First-principles data

| formula | symmetry | system | measured | theory | remark | result |
|---|---|---|---|---|---|---|
| AuMgCsSe2 | No. 13 | - | - | r²SCAN | - | volumetric mass density 5.626 g/cc; mean NN distance 2.725 angstrom; unit-cell edge length a 8.010 angstrom; lattice parameter b 6.284 angstrom; unit cell dimension c 6.588 angstrom; conventional-cell β 114.3 deg |
| quaternary Heusler GaCoFeCr | No. 216 | - | a = 5.79 Å (polycrystal, 295 K, X-ray diffraction) | r²SCAN | doubtful: the cells may be in different spin or electronic states, so their differences needn't come from the stated change | volumetric mass density 8.376 g/cc; mean NN distance 2.479 angstrom; unit-cell edge length a 5.724 angstrom; avg. NN distance at the Ga site (8 neighbors) 2.479 angstrom |
| Ir2Na | No. 227 | - | - | r²SCAN | - | volumetric mass density 13.40 g/cc; mean NN distance 2.764 angstrom; unit-cell edge length a 7.392 angstrom; avg. NN distance at the Ir site (6 neighbors) 2.613 angstrom |
| NaLi2Ag3C6 | R32 | - | - | HSE | - | volumetric mass density 3.215 g/cc; mean NN distance 1.729 angstrom; unit-cell edge length a 6.968 angstrom; unit cell dimension c 15.94 angstrom; Li–neighbour distance averaged over the 6 closest atoms 2.310 angstrom; Na–neighbour distance averaged over the 6 closest atoms 2.606 angstrom |
| CaWSe4 | I41/a | - | - | GGA-PBEsol | - | volumetric mass density 5.576 g/cc; mean NN distance 2.442 angstrom; unit-cell edge length a 6.400 angstrom; unit cell dimension c 15.70 angstrom; average Se nearest-neighbor distance 2.324 angstrom |
| CsBr | No. 194 | initial symmetry P63/mmc | CsBr (CsCl structure, Pm-3m): density 4.456 g/cm³ | r²SCAN | - | volumetric mass density 3.643 g/cc; mean NN distance 3.652 angstrom; unit-cell edge length a 5.018 angstrom; unit cell dimension c 8.895 angstrom; shortest interatomic distance involving Cs 3.652 angstrom |
| Sc2InGaN4 | Cm | - | - | r²SCAN | - | volumetric mass density 6.068 g/cc; mean NN distance 2.196 angstrom; unit-cell edge length a 10.52 angstrom; lattice parameter b 3.174 angstrom; unit cell dimension c 5.487 angstrom; conventional-cell β 99.08 deg |
| AlSiO3 | No. 162 | - | - | r²SCAN | - | volumetric mass density 3.032 g/cc; mean NN distance 1.787 angstrom; unit-cell edge length a 4.601 angstrom; unit cell dimension c 6.158 angstrom; Al–neighbour distance averaged over the 3 closest atoms 1.839 angstrom |
| Cd3SnSSe3 | No. 160 | - | - | GGA-PBEsol | - | volumetric mass density 6.681 g/cc; mean NN distance 2.797 angstrom; unit-cell edge length a 3.997 angstrom; unit cell dimension c 39.07 angstrom; avg. NN distance at the Cd site (6 neighbors) 2.793 angstrom |
| Be2Cd6Se5Te3 | No. 156 | - | - | r²SCAN | - | volumetric mass density 5.424 g/cc; mean NN distance 2.544 angstrom; unit-cell edge length a 4.272 angstrom; unit cell dimension c 28.47 angstrom; avg. NN distance at the Be site (4 neighbors) 2.475 angstrom |
| BiTi2NaO6 | No. 146 | - | Na0.5Bi0.5TiO3 (alloy, rhombohedral perovskite, R3c): density 6.01 g/cm³ (ceramic, X-ray density, powder XRD Rietveld) | r²SCAN | - | volumetric mass density 5.987 g/cc; mean NN distance 1.964 angstrom; unit-cell edge length a 5.462 angstrom; unit cell dimension c 13.64 angstrom; Ti–neighbour distance averaged over the 6 closest atoms 1.985 angstrom |
| Sn2HgBeAs4 | No. 82 | - | - | r²SCAN | - | volumetric mass density 6.160 g/cc; mean NN distance 2.420 angstrom; unit-cell edge length a 5.846 angstrom; unit cell dimension c 11.78 angstrom; avg. NN distance at the Hg site (4 neighbors) 2.626 angstrom |
| GaNaSe2 | No. 122 | - | - | r²SCAN | - | volumetric mass density 3.940 g/cc; mean NN distance 2.531 angstrom; unit-cell edge length a 6.635 angstrom; unit cell dimension c 9.599 angstrom; avg. NN distance at the Na site (4 neighbors) 2.896 angstrom |
| Co4RhTa | No. 216 | - | - | r²SCAN | - | volumetric mass density 11.68 g/cc; mean NN distance 2.490 angstrom; unit-cell edge length a 6.660 angstrom; avg. NN distance at the Ta site (16 neighbors) 2.792 angstrom |
| HgCdBe2S4 | No. 82 | - | - | r²SCAN | - | volumetric mass density 4.985 g/cc; mean NN distance 2.230 angstrom; unit-cell edge length a 5.476 angstrom; unit cell dimension c 10.20 angstrom; avg. NN distance at the S site (2 neighbors) 2.125 angstrom |
| Ga2AlCo9 | No. 71 | - | - | GGA-PBEsol | - | volumetric mass density 8.749 g/cc; mean NN distance 2.417 angstrom; unit-cell edge length a 3.962 angstrom; lattice parameter b 5.616 angstrom; unit cell dimension c 11.89 angstrom; Al–neighbour distance averaged over the 8 closest atoms 2.434 angstrom |
| Li2GeS3 | Cc | - | - | GGA-PBEsol | - | volumetric mass density 2.532 g/cc; mean NN distance 2.258 angstrom; unit-cell edge length a 6.538 angstrom; lattice parameter b 11.88 angstrom; unit cell dimension c 6.376 angstrom; conventional-cell β 104.5 deg |
| ScNa2BO4 | No. 82 | - | - | r²SCAN | - | volumetric mass density 2.937 g/cc; mean NN distance 1.774 angstrom; unit-cell edge length a 5.011 angstrom; unit cell dimension c 7.463 angstrom; avg. NN distance at the Na site (4 neighbors) 2.370 angstrom |
| TaNbGe | No. 69 | - | - | r²SCAN | - | volumetric mass density 11.10 g/cc; mean NN distance 2.663 angstrom; Nb–neighbour distance averaged over the 5 closest atoms 2.720 angstrom |
| MgSrO2 | No. 129 | - | - | HSE | - | volumetric mass density 4.367 g/cc; mean NN distance 2.106 angstrom; unit-cell edge length a 3.817 angstrom; avg. NN distance at the Sr site (14 neighbors) 2.993 angstrom |
| Sn2Sc6C | No. 164 | - | - | r²SCAN | - | volumetric mass density 4.633 g/cc; mean NN distance 2.440 angstrom; unit-cell edge length a 6.385 angstrom; unit cell dimension c 5.270 angstrom; avg. NN distance at the C site (6 neighbors) 2.225 angstrom |
| TlLa2Te | No. 63 | - | - | r²SCAN | - | volumetric mass density 7.480 g/cc; mean NN distance 3.208 angstrom; unit-cell edge length a 4.715 angstrom; lattice parameter b 25.13 angstrom; unit cell dimension c 4.571 angstrom; avg. NN distance at the Tl site (9 neighbors) 3.357 angstrom |
| Ga5Al3As8 | Amm2 | - | - | HSE | - | volumetric mass density 4.654 g/cc; mean NN distance 2.460 angstrom; unit-cell edge length a 4.019 angstrom; lattice parameter b 16.07 angstrom; unit cell dimension c 11.36 angstrom; As–neighbour distance averaged over the 4 closest atoms 2.461 angstrom |
| GaPS2Se2 | No. 5 | - | - | r²SCAN | - | volumetric mass density 3.592 g/cc; mean NN distance 2.152 angstrom; unit-cell edge length a 8.112 angstrom; lattice parameter b 9.055 angstrom; unit cell dimension c 5.641 angstrom; conventional-cell β 133.9 deg |